DFT results

We ran PBEsol on Cs2RbAgF6 (Fm-3m) and found that its V/N is 20.4 Å3/atom.
When WPtS4 (P2/m) is calculated with r2SCAN+rVV10, the enthalpy of formation is -0.45 eV per atom.
When Sn2SeSO10 (C2) is calculated with SevenNet-0+D3(BJ) (machine-learned potential), the V/N is 14.0 Å3/atom.
We ran LAK on La6SiPb2 (Amm2) (remark: doubtful: it includes the strain energy of another functional's geometry) and found that its enthalpy of formation is -0.55 eV per atom.
When Ni6Cu2Sn4BiSb (P1) (on the lattice of Ni6Au2Sn4BiSb) is calculated with HSE06, the average DOS within approximately ±0.4 eV of the Fermi level is 0.331 states/eV per atom.
When FePtSe₄ (No. 14) is calculated with PBEsol (remark: doubtful), the calculated band-gap energy is 0.00 eV.
We ran HSE06 on MgZnO2 (C2/m) (+3% biaxial strain in the (001) plane) and found that its calculated smallest direct gap is 3.652 eV. As measured, MgZnO2 (alloy, P63mc) has a band gap of 4.5 eV (film).
We ran optB88-vdW on TiAl₇ (No. 225) and found that its enthalpy of formation is -0.15 eV per atom.
When YAsSb (No. 129) is calculated with PBEsol, the D_calc is 6.574 g/cm³, the average nearest-neighbor distance is 2.876 Å, the a is 4.184 Å, the unit-cell parameter c is 8.241 Å and the mean Y-site bond distance (CN = 9) is 3.120 Å.
We ran HISS on SrMg₂NiF₈ (No. 10) (remark: doubtful) and found that its m_e* is 3.96 mₑ.
When C10H22MgN4O16P4 (P-1) (at 8 GPa) is calculated with r2SCAN+D3(BJ), the calculated band-gap energy is 4.55 eV.
When Rb₂PdH₆ (No. 225) (-0.5% (001) biaxial strain) is calculated with PBEsol, the E(ε) − E(0) is 0.073 meV atom⁻¹ and the average in-plane stress (σ_xx + σ_yy)/2 (tensile > 0) is -0.133 GPa.
When PtAuO2 (P2/m) is calculated with SevenNet-l3i5 (machine-learned potential), the V/N is 14.6 Å3/atom.
We ran HSE06+D3 on C₃H₇NO₂ (No. 2) (at 1 GPa) (remark: doubtful: two programs disagree under rVV10) and found that its m_h* (harmonic average over directions) is 5.229 mₑ.
When a sheet of CdPb5O6 (on the lattice of CdSn5O6) is calculated with r²SCAN, the average nearest-neighbor distance is 2.226 Å, the distance between the outermost atomic planes is 2.589 Å and the mean Pb-site bond distance (CN = 4) is 2.294 Å.
When ReRu₄Co₃ (No. 35) (at 1.5 GPa) is calculated with TASK, the total magnetic moment per atom is 0.56 μB per atom.
When PbCdSn₂S₄ (No. 139) is calculated with SevenNet-0 (machine-learned potential), the V/N is 24.4 Å3/atom.
When Mg₄BC (No. 164) (P3̄m1-type order, 0% pairs of dissimilar atoms) is calculated with HSE12s, the calculated band-gap energy is 0.00 eV.
When Rh₅Co (No. 164) (biaxially strained by +1% in the (0001) plane, cell otherwise fixed) is calculated with BEEF-vdW, the total magnetic moment per atom is 0.34 μB per atom.
We ran HSE06 on Pd8Sn2Bi (C2/m) (remark: doubtful: it includes the strain energy of another functional's geometry) and found that its enthalpy of formation is -0.58 eV per atom.
We ran optB86b-vdW on CdHgZn₂Te₄ (No. 8) (+0.5% (001) biaxial strain) and found that its calculated band-gap energy is 0.24 eV.
We ran r2SCAN+D3(BJ) on C2H9N11O8 (C2/c) (at 1 GPa) and found that its calculated smallest direct gap is 3.319 eV.
We ran HSE06 on Sc₄RuAu₂Ga (No. 166) and found that its enthalpy of formation is -0.77 eV per atom.
We ran SevenNet-0 (machine-learned potential) on BaAg₂SnSe₃Te (No. 1) and found that its G_Hill is 8.12 GPa, its VRH Young's modulus is 21.73 GPa, its ν (Hill average) is 0.338, its speed of sound (longitudinal, polycrystalline) is 2.426 km/s, its transverse elastic wave velocity in the polycrystal is 1.200 km/s and its Debye characteristic temperature from elastic data is 127.9 K.
We ran PBEsol on Mn2Fe3Ge (P63/mmc) and found that its elastic constant C13 is 117.2 GPa, its elastic constant C33 is 355.1 GPa, its elastic constant C44 is 64.40 GPa, its maximum local spin moment is 2.916 Bohr magnetons, its ν (Hill average) is 0.294 and its speed of sound (longitudinal, polycrystalline) is 6.040 km/s.
We ran HSE03 on RbVN₂ (No. 227) and found that its minimum optical phonon frequency ω_min at the Γ point (imaginary modes negative) is -68.32 cm-1.
When Ca₂MgNi₄Sn₃ (No. 115) is calculated with r²SCAN, the V/N is 19.5 Å3/atom.
When K₂In₃ (No. 139) is calculated with r2SCAN+D3(BJ)-ATM, the enthalpy of formation is -0.26 eV per atom.
We ran PBEsol on La₂NiGaO₆ (No. 12) (spins antiparallel between neighbouring (001) planes) and found that its total magnetic moment per atom is 0.00 μB per atom.
We ran r²SCAN on A15 trimolybdenum silicide (-3% (001) biaxial strain) and found that its calculated band-gap energy is 0.00 eV. Measurements on unstrained Mo3Si (Pm-3n) find a band gap of 0 eV (a metal, no gap).
We ran r²SCAN on ScTaCo (P4/nbm) and found that its V/N is 16.6 Å3/atom.
When Ag₈Cd (No. 139) is calculated with MACE-MPA-0 (machine-learned potential), the enthalpy of formation is -0.02 eV per atom.